Within r2SCAN, CrF₃ in R3̄c is found to have a net magnetic moment μ of 0.8 Bohr magnetons per atom.
Ba₃Fe₂O₅Se in P4/mmm was studied in PBEsol, where its net magnetic moment μ equals 0.7 Bohr magnetons per atom.
Na₂Mn₂PAs in P4mm (↑↓↑↓ spin stacking of (001) planes) was studied in AM05, where its net magnetic moment μ equals 0.0 Bohr magnetons per atom.
Within LDA, TaNb₃Co₈ in R3m (+1.6% [0001] uniaxial strain) is found to have a net magnetic moment μ of 0.0 Bohr magnetons per atom.
Within RPBE, Fe5Co4Pd in P4/m is found to have a net magnetic moment μ of 2.1 Bohr magnetons per atom.
Co3Cu3Sb2 in P4mm (on the lattice of Co3Au3Sb2) was studied in PBEsol, where its net magnetic moment μ equals 0.6 Bohr magnetons per atom.
Bi₂SbNi₃O₉ in C2/m was studied in PBE+U, where its net magnetic moment μ equals 0.3 Bohr magnetons per atom.
Co6PtNi in P-6m2 (-1% uniaxial strain along [11-20]) was studied in PBEsol, where its net magnetic moment μ equals 1.4 Bohr magnetons per atom.
MnSnO3 in R3c (-4.5% biaxial strain in the (0001) plane) was studied in PBE, where its net magnetic moment μ equals 0.0 Bohr magnetons per atom.
Within LDA, V₂SSeTe₂ in P3m1 is found to have a net magnetic moment μ of 0.3 Bohr magnetons per atom.
Within PBE+U, LiV₈O₁₃ in P1 is found to have a net magnetic moment μ of 0.7 Bohr magnetons per atom.
Lu3Cr13B2 in P6/mmm was studied in PBE, where its net magnetic moment μ equals 0.0 Bohr magnetons per atom.
Mg₃FeSi₂O₈ in Pmc2₁ (under biaxial strain of +1% in the (001) plane) was studied in PBEsol, where its net magnetic moment μ equals 0.3 Bohr magnetons per atom.
Within PBEsol, Co₂GeSi in Pmn2₁ is found to have a net magnetic moment μ of 0.1 Bohr magnetons per atom.
Within PBE, LaCoPtSi₂ in I4̄m2 (fixed LaCoCuSi₂ cell) is found to have a net magnetic moment μ of 0.2 Bohr magnetons per atom.
antiperovskite Mn3GaC in Pm-3m was studied in r2SCAN, where its net magnetic moment μ equals 1.3 Bohr magnetons per atom. Experiment gives Mn3GaC (Pm-3m) a saturation moment per atom of 0.6622 μB (powder, in a saturating field, 4.2 K, high-field magnetisation).
NbFe6Ge6 in P6/mmm (spins alternating (0001) planes) was studied in PBE, where its net magnetic moment μ equals 0.0 Bohr magnetons per atom.
Ca₂LaMn₃O₇ in Pmmm was studied in PBE+U, where its net magnetic moment μ equals 0.0 Bohr magnetons per atom.
Within r2SCAN, VSeTe in P-3m1 (P-3m1 order with 25% unlike pairs) is found to have a net magnetic moment μ of 0.3 Bohr magnetons per atom.
Within r2SCAN, RbKMnF₄ in P4/mmm is found to have a net magnetic moment μ of 0.0 Bohr magnetons per atom.
K₂Mn₃GaO₈ in C2/m was studied in PBE+U, where its net magnetic moment μ equals 0.7 Bohr magnetons per atom.
Within PBE, SbCrO₃ in P4mm (external pressure of 6 GPa) is found to have a net magnetic moment μ of 0.6 Bohr magnetons per atom.
Li₂VSe₂ in P4̄m2 (↑↓↑↓ spin stacking of (001) planes) was studied in LAK, where its net magnetic moment μ equals 0.0 Bohr magnetons per atom.
Within PBEsol, CoCuAl in P3m1 (remark: doubtful) is found to have a net magnetic moment μ of 0.4 Bohr magnetons per atom.
FeCo₂Pd in P4/mmm was studied in PBE, where its net magnetic moment μ equals 1.6 Bohr magnetons per atom.
Within vdW-DF-C09, CrVS₄ in P6̄m2 (applied [112̄0]–[0001] shear of +2.25%) is found to have a net magnetic moment μ of 0.1 Bohr magnetons per atom.
ilmenite TiFeO₃ in R3̄ was studied in PBE+U, where its net magnetic moment μ equals 0.0 Bohr magnetons per atom.
NbMnSi2 in Pmn21 was studied in r2SCAN, where its net magnetic moment μ equals 0.5 Bohr magnetons per atom.
Within r2SCAN, Li₅Mn₂Ni₅O₁₂ in C2 is found to have a net magnetic moment μ of 0.6 Bohr magnetons per atom.
EuTe in Fm3̄m was studied in r2SCAN+rVV10, where its net magnetic moment μ equals 3.5 Bohr magnetons per atom.
Within PBEsol, Heusler TiCo2Sn in Fm-3m is found to have a net magnetic moment μ of 0.5 Bohr magnetons per atom. Experiment gives it a saturation moment per atom of 0.49 μB.
Mn₃Ni₃SbP₂ in P6̄ was studied in LDA, where its net magnetic moment μ equals 0.9 Bohr magnetons per atom.